Simulation summary

crystal, symmetry, case, theory, remark, result, experiment
Gd2Ge2O7, P1, "Si substituting for Ge (site 4 of 4), 1 in 8", GGA-PBEsol, -, calculated largest Eg near the Fermi energy 3.138 eV; calculated occupied-unoccupied gap 3.138 eV, -
Si5Ge4Sn, C2, "neutral Sn-on-Si antisite (Sn_Si) (next to 1 Ge, 2 Si and 1 Sn), 40-atom cell", HSE06 hybrid DFT, -, calculated largest Eg near the Fermi energy 0.905 eV; calculated occupied-unoccupied gap 0.905 eV, -
GeC, P63/mmc, -, HSE12, -, calculated largest Eg near the Fermi energy 1.261 eV; calculated occupied-unoccupied gap 1.261 eV, -
Sc2CrH6, Fm-3m, -, DFT-LDA, -, calculated largest Eg near the Fermi energy 0.510 eV; calculated occupied-unoccupied gap 0.510 eV, -
gallium aluminum phosphide (Ga4Al3P7), Imm2, "neutral P vacancy (V_P) (site 1 of 4), 28-atom cell", HSE06 hybrid DFT, -, calculated largest Eg near the Fermi energy 0.763 eV; calculated occupied-unoccupied gap 0.000 eV, -
strontium niobium oxide (Sr2Nb2O7), C2/m, "neutral Nb vacancy (V_Nb), 33-atom cell", MN15-L, "doubtful: the run may have ended in a false, metastable or unconverged electronic or spin state", calculated largest Eg near the Fermi energy 1.171 eV; calculated occupied-unoccupied gap 0.949 eV, "undoped Sr2Nb2O7 (phase not stated): band gap = 3.9 eV (indirect, with tail to 3.4 eV, photoelectrolysis quantum efficiency)"
Ga3Al3As5Sb, Pm, -, mTASK, -, calculated largest Eg near the Fermi energy 1.311 eV; calculated occupied-unoccupied gap 1.311 eV, -
Mg6S5Se, C2/m, -, GW (G₀W₀@r2SCAN), -, calculated largest Eg near the Fermi energy 4.135 eV; calculated occupied-unoccupied gap 4.135 eV, -
SnGeSi6, Amm2, -, HSE06 hybrid DFT, -, calculated largest Eg near the Fermi energy 0.575 eV; calculated occupied-unoccupied gap 0.575 eV, -
chalcopyrite MgSiP2, -, "Pb dopant on a Si site (Pb_Si), 1 in 10", M06-2X, -, calculated largest Eg near the Fermi energy 4.012 eV; calculated occupied-unoccupied gap 4.012 eV, "undoped MgSiP2 (chalcopyrite, I-42d): band gap = 2.34 eV (UV-vis-NIR transmittance)"
hexagonal Mg3BN3, -, "Te dopant on a B site (Te_B), 1 in 6", r2SCAN meta-GGA, doubtful, calculated largest Eg near the Fermi energy 0.680 eV, -
lithium tantalum oxide (Li7TaO6), R3, "S dopant on an O site (S_O) (6-fold site), 1 in 24", HSE12+SOC, -, calculated largest Eg near the Fermi energy 5.544 eV; calculated occupied-unoccupied gap 5.544 eV, -
Mg4SnSiO8, C2/m, "neutral Si-on-Mg antisite (4-fold site), 28-atom cell", DD-RSH-CAM, doubtful, calculated largest Eg near the Fermi energy 3.260 eV, -
CaFeGaO4, Cmcm, "Co substituting for Fe, 1 in 6", HISS, -, calculated largest Eg near the Fermi energy 4.557 eV; calculated occupied-unoccupied gap 4.557 eV; net spin magnetic moment per cell 1 μ_B; maximum local spin moment 4.023 μ_B, -
hexagonal Li3Sb, P6_3/mmc, under +2.4% of biaxial strain in the (0001) plane, HSE06 hybrid DFT, -, calculated largest Eg near the Fermi energy 1.101 eV; calculated occupied-unoccupied gap 1.101 eV, "unstrained Li3Sb (α, Na3As type, P63/mmc): band gap = 1.0 eV (thermal gap, approximate)"
MgPb2S2Se, I4/mmm, "Sb dopant on a Se site (Sb_Se), 1 in 5", optPBE-vdW, "doubtful: the moment doesn't fit the electron count, so bands are partly filled on this k-mesh", calculated largest Eg near the Fermi energy 0.766 eV; calculated occupied-unoccupied gap 0.000 eV, -
CdZn3STe3, Pm, "neutral Te vacancy (site 2 of 3), 32-atom cell", r2SCAN-L, -, calculated largest Eg near the Fermi energy 1.450 eV; calculated occupied-unoccupied gap 1.450 eV, -
HfPtS3Se, -, "P dopant on a Se site (P_Se) in a sheet, 16.7% P", HSE06 hybrid DFT, -, calculated largest Eg near the Fermi energy 1.421 eV; calculated occupied-unoccupied gap 1.421 eV; net spin magnetic moment per cell 1 μ_B; maximum local spin moment 0.422 μ_B, -
Zn3Se2Te, P3m1, -, rSCAN, -, calculated largest Eg near the Fermi energy 1.010 eV; calculated occupied-unoccupied gap 1.010 eV, -
K2PtCl6-type Rb2ZrCl6, -, "neutral Cl self-interstitial (Cl_i), 36-atom cell", HSE06 hybrid DFT, -, calculated largest Eg near the Fermi energy 2.683 eV; calculated occupied-unoccupied gap 1.531 eV; net spin magnetic moment per cell 1 μ_B; maximum local spin moment 0.435 μ_B, -
cadmium mercury sulfide (CdHgS2), Pna2_1, "Zn dopant on a Hg site (Zn_Hg), 1 in 8", r2SCAN meta-GGA, -, calculated largest Eg near the Fermi energy 0.851 eV; calculated occupied-unoccupied gap 0.851 eV, -
barium calcium selenide (Ba3CaSe4), Cmmm, "S dopant on a Se site (S_Se) (next to 5 Ba and 1 Ca), 1 in 16", SCAN+rVV10, -, calculated largest Eg near the Fermi energy 2.270 eV; calculated occupied-unoccupied gap 2.270 eV, -
Na4MgSi2Se6, C2, "neutral Se vacancy (site 1 of 3), 26-atom cell", DFT-LDA, -, calculated largest Eg near the Fermi energy 1.667 eV; calculated occupied-unoccupied gap 1.667 eV, "undoped Na4MgSi2Se6 (monoclinic, C2): band gap = 2.85 eV"
thorium tantalum oxide (ThTa2O7), C2/m, "N dopant on an O site (N_O) (site 1 of 7), 1 in 28", DD-RSH-CAM, -, calculated largest Eg near the Fermi energy 3.789 eV; calculated occupied-unoccupied gap 3.789 eV; net spin magnetic moment per cell 1 μ_B; maximum local spin moment 0.715 μ_B, -
barium silver bismuth sulfide (Ba2Ag5BiS6), C2/m, -, DD-RSH-CAM, -, calculated largest Eg near the Fermi energy 2.457 eV; calculated occupied-unoccupied gap 2.457 eV, -
hafnium zirconium selenide (Hf2ZrSe6), -, "neutral Se vacancy (V_Se) (next to 2 Hf and 1 Zr) in a sheet, 27-atom cell", LAK, -, calculated largest Eg near the Fermi energy 1.489 eV; calculated occupied-unoccupied gap 0.000 eV, -
Cs2GeCl5Br, I4mm, -, r2SCAN0, doubtful, calculated largest Eg near the Fermi energy 3.996 eV, -
CdSnP2 chalcopyrite, -, "Ca dopant on a Sn site (Ca_Sn), 1 in 10", r2SCAN meta-GGA, "doubtful: the moment doesn't fit the electron count, so bands are partly filled on this k-mesh", calculated largest Eg near the Fermi energy 0.777 eV; calculated occupied-unoccupied gap 0.000 eV, "CdSnP2 (chalcopyrite, I-42d): band gap = 1.16 eV (300 K, direct, undoped)"
scheelite LuVO4, -, "Sr dopant on a Lu site (Sr_Lu), 1 in 4", HSE06 hybrid DFT, -, calculated largest Eg near the Fermi energy 3.468 eV; calculated occupied-unoccupied gap 0.292 eV; net spin magnetic moment per cell 1 μ_B; maximum local spin moment 0.312 μ_B, undoped LuVO4 (I41/amd): band gap = 3.8 eV (single crystal)
ε-FeSi, P213, -, HSE06 hybrid DFT, -, calculated largest Eg near the Fermi energy 1.520 eV; calculated occupied-unoccupied gap 1.520 eV, "band gap = 0.06 eV (ε, B20)"
strontium magnesium silicide (SrMgSi), Pnma, -, HISS, -, calculated largest Eg near the Fermi energy 0.494 eV; calculated occupied-unoccupied gap 0.494 eV, -
mercury zinc sulfide (HgZn2S3), P2_1, -, r2SCAN meta-GGA, -, calculated largest Eg near the Fermi energy 1.240 eV; calculated occupied-unoccupied gap 1.240 eV, -